DFT results

## ZrAgCu [P-6m2, hexagonal], neutral C interstitial, 36-atom cell, μi = μi(pure element)
GAM results
remark: doubtful: it includes the strain energy of another functional's geometry
formation energy: 2.46 eV

## AgCd2AlS4 [Ama2, orthorhombic]
PET-OMat-S (machine-learned potential) results
mean atomic volume: 23.9 Å³ per atom

## CsRbK2Cl4 [P2/m], neutral Rb vacancy, 32-atom cell, from the pure elements
GGA-PBEsol results
formation energy: 5.13 eV

## LaRhSn [P-62m], (10-10) surface, 19.3 Å film
GGA-PBEsol results
N(E) within ~0.2 eV of EF: 0.720 states/eV per atom

## CaY6Se8 [Fm-3m, cubic], neutral Se vacancy (6-fold site), supercell size: 60 atoms
r²SCAN results
average outward movement of the atoms coordinating the defect site: 0.003 Å
largest displacement of a host atom: 0.031 Å

## LaY5N6 [C2/m, monoclinic], Ba substitutional on La, 1 of 4 replaced
GGA-PBEsol results
lattice constant a: 6.050 Å
lattice parameter b: 10.49 Å
cell parameter along the c axis: 6.039 Å
mean dopant–neighbour distance over the 6 closest atoms: 2.653 Å
lattice volume change on a per-atom basis: 0.771 %

## CdSn3O4 [P2_1/m, monoclinic]
r²SCAN+D3(BJ) results
lattice constant a: 7.355 Å
lattice parameter b: 4.019 Å
cell parameter along the c axis: 9.399 Å

## Sc2Ga3AlN6 [C2/m, monoclinic], (100) surface plane, d_slab = 9.1 Å
r²SCAN+SOC results
electron affinity χ: 2.85 eV

## GeSi8C [R3m, rhombohedral]
optB88-vdW results
computed E_gap: 0.00 eV

## SrBiF5 [C2/c, monoclinic]
HSE results
formation energy per atom: -3.15 eV/atom

## LaPd6Bi [P4/mmm, tetragonal], Si substitutional on Bi, 1 of 4 replaced
GGA-PBEsol results
substitution energy: -0.37 eV

## MgBeZnTe3 [P3m1, trigonal], (11-20) surface plane, d_slab = 4.2 Å
HSE results
computed E_gap: 3.02 eV

## SnNb2O6 [C2/c]
r²SCAN results
mean atomic volume: 13.0 Å³ per atom
observed: volume = 12.87 Å³/atom (diffraction)

## Pd3V2S8 [P-3m1]
r²SCAN+D3(BJ)-ATM results
mean atomic volume: 22.4 Å³ per atom

## Fe5Pt4Pd [P4/mmm], (101) surface, 10.6 Å film
r²SCAN results
E_surf: 2.13 J m⁻²

## LaPtGeN [P4/nmm, tetragonal]
GGA-PBEsol results
N(E) within ~0.4 eV of EF: 0.356 states/eV per atom

## Sr2Cu2ScAlN2 [Imma, orthorhombic]
BLYP results
N(E) within ~0.4 eV of EF: 0.256 states/eV per atom

## Ta2NbO6 [P4_2/mnm, tetragonal]
GGA-PBEsol results
remark: without LO-TO splitting
highest-frequency Γ mode without LO–TO splitting: 785 cm-1

## SrSnF6 [Fm-3m, cubic]
SCAN+rVV10 results
me*: 0.69 m₀

## MgY2Rh3 [P-3m1, trigonal], Ir substitutional on Rh (next to 4 Mg and 4 Y), 1 of 18 replaced
vdW-DF2 results
remark: doubtful: it includes the strain energy of another functional's geometry
substitution energy: 0.13 eV

## BiSbTe3 [Pmn2_1, orthorhombic]
LDA results
computed E_gap: 0.49 eV

## CsKNa2Se2 [P2_1/m, monoclinic]
GGA-PBEsol results
formation energy per atom: -1.09 eV/atom

## WTi5C4Si2 [P3m1, trigonal], neutral Ti vacancy (site 5 of 5), 48-atom cell, μi = μi(pure element)
GGA-PBEsol results
formation energy: 6.78 eV

## In5GaP2Sb4 [Cm]
vdW-DF3-opt2 results
N(E) within ~0.4 eV of EF: 0.072 states/eV per atom

## Ba2CdBi2 [Cmc2_1, orthorhombic], neutral Cd vacancy, 30-atom cell, μi = μi(pure element)
PBEsol+D3 results
remark: doubtful: it includes the strain energy of another functional's geometry
formation energy: 1.64 eV

## La3Rh9B2Ge [P-3m1, trigonal], neutral Rh vacancy (10-fold site), supercell size: 30 atoms
r²SCAN results
remark: doubtful: the result may have an error that comes from the set-up or the analysis
average outward movement of the atoms coordinating the defect site: -0.245 Å

## CoPdNi [P3m1, trigonal]
GGA-PBEsol results
N(E) within ~0.4 eV of EF: 1.195 states/eV per atom
spin polarization near EF: -60.32 %
VRH shear modulus G: 82.58 GPa
polycrystalline Young's modulus (Hill): 220.0 GPa
elastic modulus C11: 353.3 GPa
elastic modulus C12: 165.4 GPa

## TlF, film, in (010) orientation,, roughly 9 angstroms thick
HSE results
computed direct band gap: 4.375 eV

## TiVN [P3m1, trigonal], neutral Ti vacancy, 27-atom cell, μi = μi(pure element)
LDA results
remark: doubtful: it includes the strain energy of another functional's geometry
formation energy: 4.48 eV

## Sn3GeSi2 [Cm, monoclinic], (010) surface plane, H-capped slab of thickness 8.5 Å
LDA results
remark: doubtful: it includes the strain energy of another functional's geometry
excess energy per unit surface area vs. the bulk and free H2 molecules: 0.117 J m⁻²

## V5Ru2 [C2/m, monoclinic], (100) surface plane, d_slab = 4.6 Å
r²SCAN+SOC results
computed E_gap: 0.00 eV

## Cs2Cd2AsBi [P4mm, tetragonal], Al substitutional on Cd, 1 of 8 replaced
r²SCAN results
N(E) within ~0.4 eV of EF: 0.116 states/eV per atom